DFT results

- GdC₆N₉ [Cmcm]: HSE06 hybrid DFT calculated energy gap 4.74 eV
- CuIn₆Sb₂ [P-62m]: r2SCAN+rVV10 calculated energy gap 0.00 eV
- NbRuAs [P-62m]: HSE06 hybrid DFT calculated energy gap 0.00 eV
- La₂Ni₃RuSb₄ [P-4m2]: r2SCAN meta-GGA calculated energy gap 0.00 eV
- Rb₇Cu₃O₈ [P1]: HSE06 hybrid DFT calculated energy gap 2.62 eV
- yellow HgI₂ [Cmc2₁]: HSE06 hybrid DFT calculated energy gap 2.71 eV; vs measured: band gap = 2.39 eV (β)
- TaS2 [R-3m]: HSE06 hybrid DFT calculated energy gap 0.00 eV
- BeZnSn₂As₄ [I-4]: HSE06 hybrid DFT calculated energy gap 1.15 eV
- ZrW₂O₈ [P-3m1]: r2SCAN+rVV10 calculated energy gap 4.01 eV; vs measured: ZrW2O8 (P213): optical gap = 4.0 eV (at an unstated temperature)
- LaTaN2 [Pnma]: r2SCAN meta-GGA calculated energy gap 0.00 eV
- Y6Te3SeS2 [C2/m]: HSE06 hybrid DFT calculated energy gap 0.00 eV
- Ba₂Cu₂PuS₅ [C2/m]: HSE06 hybrid DFT calculated energy gap 0.77 eV
- ordered Mg₀.₂₅Cd₀.₇₅Te [Amm2]: HSE06 hybrid DFT calculated energy gap 1.92 eV
- MgHfAgAu [F-43m]: HSE06 hybrid DFT calculated energy gap 0.00 eV
- Tl₃Sc₂USe₆ [C2/m]: HSE06 hybrid DFT calculated energy gap 1.25 eV
- Ti5MnRh6 [P2/m]: r2SCAN meta-GGA calculated energy gap 0.00 eV
- K₅Pu₃O₁₂ [P-62m]: HSE06 hybrid DFT calculated energy gap 0.00 eV
- Pb₂HgSnBr₈ [P2/m]: r2SCAN+rVV10 calculated energy gap 1.46 eV
- CaMnRhGe₂ [I-4m2]: HSE06 hybrid DFT calculated energy gap 0.00 eV
- BaPtSeO₆ [P312]: r2SCAN meta-GGA calculated energy gap 2.54 eV
- Ba₃Ce₂ZrAs₆ [C2/m]: HSE06 hybrid DFT calculated energy gap 0.53 eV
- Rb₂Nb₃O₅Cl₇ [C2/c]: HSE06 hybrid DFT calculated energy gap 3.71 eV
- Tl₂Cu₂UTe₄ [C2/m]: HSE06 hybrid DFT calculated energy gap 1.08 eV
- MnGa2Se4 [I-42m]: HSE06 hybrid DFT calculated energy gap 1.92 eV; vs measured: MnGa2Se4 (defective chalcopyrite, I-4): band gap = 2.67 eV (single crystal, 0 K, temperature-dependent optical absorption)
- RbAgCeBr6 [P-31c]: r2SCAN+rVV10 calculated energy gap 0.71 eV
- Cs₃MgZn₂F₉ [P-3m1]: HSE06 hybrid DFT calculated energy gap 7.20 eV
- LaNi₂GaP [P4/nmm]: r2SCAN meta-GGA calculated energy gap 0.00 eV
- ScPd₆In₈ [R-3]: r2SCAN meta-GGA calculated energy gap 0.00 eV
- NH₄CoPO₄·H₂O [Pnma]: r2SCAN+U+rVV10 calculated energy gap 3.43 eV
- SrCa₂Al₆ [P6/mmm]: r2SCAN meta-GGA calculated energy gap 0.00 eV
- La2YIn3 [P4/mmm]: r2SCAN meta-GGA calculated energy gap 0.00 eV
- Rb2NbCl4F2 [C2/m]: r2SCAN+rVV10 calculated energy gap 1.29 eV